Simulation summary

HSE06 predicts that pyrochlore Cd2Ru2O7 has a calculated smallest direct band-gap energy E_g,dir of 1.54 eV.
HSE06 gives Gd2 Mg1 O4 (Pnma) a calculated smallest direct band-gap energy E_g,dir of 4.59 eV.
HSE06 gives As4 Cd1 In2 Si1 (I-42m) a calculated smallest direct band-gap energy E_g,dir of 0.98 eV and a calculated E_gap with SO coupling of 0.89 eV.
r2SCAN predicts that double perovskite Sr2CaIrO6 has a calculated smallest direct band-gap energy E_g,dir of 0.78 eV.
r2SCAN predicts that tricalcium aluminate (Ca3Al2O6) (R-3) has a calculated smallest direct band-gap energy E_g,dir of 4.02 eV.
HSE06 predicts that moganite (SiO2) (C2/c) has a calculated smallest direct band-gap energy E_g,dir of 8.02 eV. As measured, SiO2 (P42/mnm) has an optical gap of 8.75 eV (single crystal, 290 K, optical absorption threshold).
HSE06 gives Sr3MoN4 (Pbca) a calculated smallest direct band-gap energy E_g,dir of 3.26 eV.
HSE06 predicts that Ga2 Ge2 O7 (P21/c) has a calculated smallest direct band-gap energy E_g,dir of 4.48 eV and a calculated E_gap with SO coupling of 4.48 eV.